Simulation summary

In4GaSb5 (Imm2) by DFT-r2SCAN => a 4.578 Å, b-axis lattice constant 22.89 Å, lattice parameter c 6.469 Å, ρ 5.574 g/cm^3, nearest-neighbor distance averaged over all atoms 2.768 Å, shortest Ga–X distance (X in the first shell) 2.667 Å
Mg2ZnHgSTe3 (Pmm2) by DFT-r2SCAN => a 4.374 Å, b-axis lattice constant 8.936 Å, lattice parameter c 6.103 Å, ρ 5.078 g/cm^3, nearest-neighbor distance averaged over all atoms 2.595 Å, shortest Zn–X distance (X in the first shell) 2.500 Å
In4GaP3Sb2 (R3m) by DFT-PBEsol => a 4.269 Å, lattice parameter c 52.90 Å, ρ 5.164 g/cm^3, nearest-neighbor distance averaged over all atoms 2.576 Å
YScAlN3 (Imm2), +2.4% uniaxial strain along [001] by DFT-r2SCAN => a 3.147 Å, b-axis lattice constant 4.618 Å, lattice parameter c 9.728 Å, ρ 4.765 g/cm^3, nearest-neighbor distance averaged over all atoms 2.171 Å, shortest Y–X distance (X in the first shell) 2.312 Å
MnPtGe (P63/mmc), spins alternating (0001) planes by DFT-PBE => a 4.338 Å, lattice parameter c 5.683 Å, ρ 11.57 g/cm^3, nearest-neighbor distance averaged over all atoms 2.617 Å
Fe3NiP4O16 (Pm) by PBE+U => a 4.868 Å, b-axis lattice constant 5.866 Å, lattice parameter c 9.948 Å, β (conventional cell) 90.20 degrees
InFeO3 (R3c), spins ferromagnetic by DFT (LDA) => a 5.165 Å, lattice parameter c 12.77 Å, ρ 7.385 g/cm^3, nearest-neighbor distance averaged over all atoms 1.932 Å
Ni2SO6 (P42/mnm) by PBE+U => a 4.469 Å, lattice parameter c 8.504 Å
ordered Na0.5Li2.5P (P3m1), +1% biaxial strain in the (0001) plane by DFT-PBEsol => a 4.317 Å, lattice parameter c 7.979 Å, ρ 1.542 g/cm^3, nearest-neighbor distance averaged over all atoms 2.522 Å, shortest Na–X distance (X in the first shell) 2.680 Å, maximum first-shell Na–neighbour separation r_max 2.960 Å
Sr2MnO4 (I4/mmm), +2% uniaxial strain along [110] by DFT-r2SCAN => a 3.819 Å, lattice parameter c 12.45 Å, ρ 5.381 g/cm^3, nearest-neighbor distance averaged over all atoms 2.085 Å, shortest O–X distance (X in the first shell) 1.909 Å, maximum first-shell O–neighbour separation r_max 1.933 Å; vs experimental value: unstrained Sr2MnO4 (β, K2NiF4 type, I4/mmm): a = 3.787, c = 12.496 Å
CeRhIn5 (P4/mmm), -3.6% biaxial strain in the (001) plane by DFT-PBE => a 4.543 Å, lattice parameter c 7.801 Å, ρ 8.427 g/cm^3, nearest-neighbor distance averaged over all atoms 2.876 Å, shortest In–X distance (X in the first shell) 2.742 Å, maximum first-shell In–neighbour separation r_max 3.279 Å; vs experimental value: unstrained CeRhIn5 (tetragonal HoCoGa5-type, P4/mmm): a = 4.638, c = 7.521 Å (single crystal, 1.9 K, single-crystal neutron diffraction)
PbSrHfSnO6 (P4/mmm) by DFT-PBEsol => a 4.097 Å, lattice parameter c 16.30 Å, ρ 8.349 g/cm^3, nearest-neighbor distance averaged over all atoms 2.205 Å
ordered Zr0.5Ti0.5Se2 (P-4m2), at 0.5 GPa by DFT-PBEsol => a 4.493 Å, lattice parameter c 6.495 Å, ρ 5.762 g/cm^3, nearest-neighbor distance averaged over all atoms 2.612 Å, shortest Ti–X distance (X in the first shell) 2.580 Å, maximum first-shell Ti–neighbour separation r_max 2.580 Å
Sr2RuSnO6 (I4/m), +0.5% uniaxial strain along [001] by DFT-PBEsol => a 5.571 Å, lattice parameter c 8.147 Å, ρ 6.449 g/cm^3, nearest-neighbor distance averaged over all atoms 2.108 Å, shortest Sn–X distance (X in the first shell) 2.047 Å, maximum first-shell Sn–neighbour separation r_max 2.083 Å
ordered Zr0.5Ti0.5Si0.5Ge0.5 (Pm) by DFT-PBEsol => a 5.192 Å, b-axis lattice constant 3.747 Å, lattice parameter c 6.795 Å, ρ 6.026 g/cm^3, nearest-neighbor distance averaged over all atoms 2.576 Å, β (conventional cell) 90.88 degrees
ordered Ge0.5Si0.5O2 (P21), +0.5% uniaxial strain along [100] by DFT-r2SCAN => a 4.975 Å, b-axis lattice constant 8.375 Å, lattice parameter c 5.097 Å, ρ 2.948 g/cm^3, nearest-neighbor distance averaged over all atoms 1.632 Å, shortest Ge–X distance (X in the first shell) 1.720 Å